DFT results

1. cubic aluminium nitride (AlN) [#225]: DFT-PBEsol bulk modulus B 265 GPa; vs observed: bulk modulus 295 GPa (powder, diamond anvil cell equation of state)
2. rocksalt scandium(III) nitride [#225], (001) biaxial strain, ε = -3%: DFT-PBE volume per atom 10.9 Å3/atom; vs observed: unstrained ScN (Fm-3m): volume 11.46 Å³/atom (diffraction)
3. ε-FeSi [P213], -3% uniaxial strain along [111]: SevenNet-0 (machine-learned potential) elastic strain energy 5.811 meV per atom, σ (uniaxial, tension positive) -5.648 GPa
4. hexagonal GaNbSe2Te2 [#187]: DFT-r2SCAN density of electronic states g(E) within roughly 0.2 eV on either side of the Fermi level 1.088 states/eV per atom